Simulation summary

r²SCAN+rVV10 gives PdIn in P6/mmm a mass density of 9.17 g cm⁻³, an E$_{compound}$ − E$_{competing}$ phases of 45 meV atom⁻¹, an atomization energy per atom of 4.09 eV per atom and a density of states at the Fermi level of 0.38 per eV per atom.
r²SCAN+U predicts that NiO$_2$ (nickel(IV) oxide) in Pa$\bar{3}$ has a magnetization M of 0.0 μB per atom.
r²SCAN with independent particles and HSE06's gap, where absorption reaches 1 per μm gives ordered In$_{0.5}$Ga$_{0.5}$Se in P6$_3$mc a photon energy at which the absorption coefficient reaches 1 μm⁻¹ of 1.44 eV.
rev-vdW-DF2 predicts that InGaSe$_2$S in Cmc2$_1$ has an average volume per atom of 25 Å^3/atom.
Boltzmann equation in r²SCAN predicts that Al2CTe in I-42d has a ratio of coherence conductivity κ$_c$ to total lattice thermal conductivity κ$_L$ at room temperature (BTE with the r2SCAN functional) of 0.81 %, a highest-to-lowest directional ratio of lattice thermal conductivity κ$_l$ at room temperature obtained by solving the BTE with r2SCAN force constants of 1.16, a lowest principal lattice thermal conductivity at room temperature from the phonon Boltzmann equation with r2SCAN force constants of 19.51 W/mK, a mean phonon Γ/ω at room temperature (r2SCAN BTE) of 0.49 % and an orientationally averaged κ$_{lat}$ at room temperature from r2SCAN of 20.6 W/mK.
DFT (r2SCAN) predicts that Cs$_3$Ag in P6$_3$/mcm has a mass density of 2.41 g cm⁻³, an E$_{compound}$ − E$_{competing}$ phases of 69 meV atom⁻¹, an atomization energy per atom of 1.16 eV per atom and a density of states at the Fermi level of 0.88 per eV per atom.
Ziman's formula (on r²SCAN's electron-phonon coupling, with PBEsol's spin-orbit correction) predicts that AcInBiSb in P2$_1$/m (spin-orbit: if heavy) has a r2SCAN phonon-limited temperature coefficient of resistivity α at room temperature with any correction for spin-orbit coupling of 0.340 % per K.
Experiment gives BiRhO3 (Pnma) a band gap of 1.3 eV (powder, diffuse reflectance). hybrid DFT (HSE06) gives BiRhO3 in R3c a calculated direct band gap of 2.32 eV, a calculated energy gap including spin-orbit interaction of 1.84 eV, a mass density of 9.72 g cm⁻³ and an E$_{compound}$ − E$_{competing}$ phases of 44 meV atom⁻¹.
DFT (r2SCAN) gives Sc$_2$GaSi in P2$_1$/m a ρ(300 K) for 8 nm × 8 nm wire (r2SCAN, SOC-corrected where applicable) of 18.3 uOhm cm, a τ$_{Drude}$ (300 K, r2SCAN, SOC-corrected where applicable) of 14.5 fs, a ρ$_{ph}$(77 K) from Ziman's formula (r2SCAN, with any SOC correction) of 2.78 uOhm cm, a Drude plasma frequency from r2SCAN, SOC-corrected where applicable of 3.61 eV, a r2SCAN phonon-limited temperature coefficient of resistivity α at room temperature with any correction for spin-orbit coupling of 0.388 % per K and a resistivity anisotropy ρ$_{max}$/ρ$_{min}$ of 5.45.
r²SCAN+rVV10 predicts that Cu$_2$MgSe$_6$ in Pnnm has a mass density of 5.63 g cm⁻³, an atomization energy per atom of 3.31 eV per atom and a density of states at the Fermi level of 0.375 per eV per atom.
strained cells' stresses (r²SCAN+rVV10) predicts that ZnRh2Se4 in Fd-3m (temperature: 600, carriers: electrons, doping: 19) has a longitudinal elastic modulus (AMSET input) of 151 GPa.
Experimentally, InS (orthorhombic, Pnnm) has a band gap of 2.11 eV (single crystal, 10 K, optical absorption). HSE06+D3 gives InS (indium(II) sulfide) in P6$_3$/mmc a calculated band gap E$_g$ of 1.7 eV.
DFT (r2SCAN) gives BaSr$_3$Sc$_2$Ga$_2$O$_{10}$ in P1 a shear modulus of 61 GPa and a Young modulus of 157 GPa.
DFT (r2SCAN) gives NbBi in P4/nmm a magnetization M of 0.0 μB per atom.
r²SCAN+rVV10 with independent particles and HSE06's gap, at long wavelengths gives K$_2$Te$_2$ (dipotassium ditelluride) in Pbam a Δn(ω→0) in the IPA of 1.022 and a zero-frequency IPA refractive index n(0) of 2.61.
the bands' velocities (r²SCAN, with PBEsol's spin-orbit correction) predicts that AlB2-type hafnium diboride (spin-orbit: if heavy) has a r2SCAN plasma frequency of 4.63 eV.